crystal, symmetry, case, theory, result, experiment
potassium cyanamide, "C2/m, #12", -, r²SCAN, lattice constant a 5.781 Å; lattice constant b 5.687 Å; lattice constant c 5.743 Å; density 2.193 g/cm³; mean distance to the nearest neighbour 1.853 Å; mean distance from C to its 2 nearest neighbours 1.236 Å, "a = 5.762, b = 5.669, c = 5.756 Å (X-ray diffraction, on the paper's own axes)"
InGa3P2Sb2, "P-4m2, #115", -3% biaxial strain in the (001) plane, HSE, lattice constant a 4.054 Å; lattice constant c 12.14 Å; density 5.238 g/cm³; mean distance to the nearest neighbour 2.493 Å; shortest distance from P to its first shell of neighbours 2.408 Å; longest distance from P to its first shell of neighbours 2.542 Å, -
Sn4GeSi3, "R3m, #160", -, r²SCAN, lattice constant a 4.247 Å; lattice constant c 42.32 Å; density 4.761 g/cm³; mean distance to the nearest neighbour 2.562 Å, -
InGaSTe, P-3m1, -1% biaxial strain in the (0001) plane, r2SCAN+D3(BJ), lattice constant a 3.911 Å; lattice constant c 16.74 Å; density 5.154 g/cm³; mean distance to the nearest neighbour 2.561 Å; shortest distance from In to its first shell of neighbours 2.607 Å; longest distance from In to its first shell of neighbours 2.763 Å, -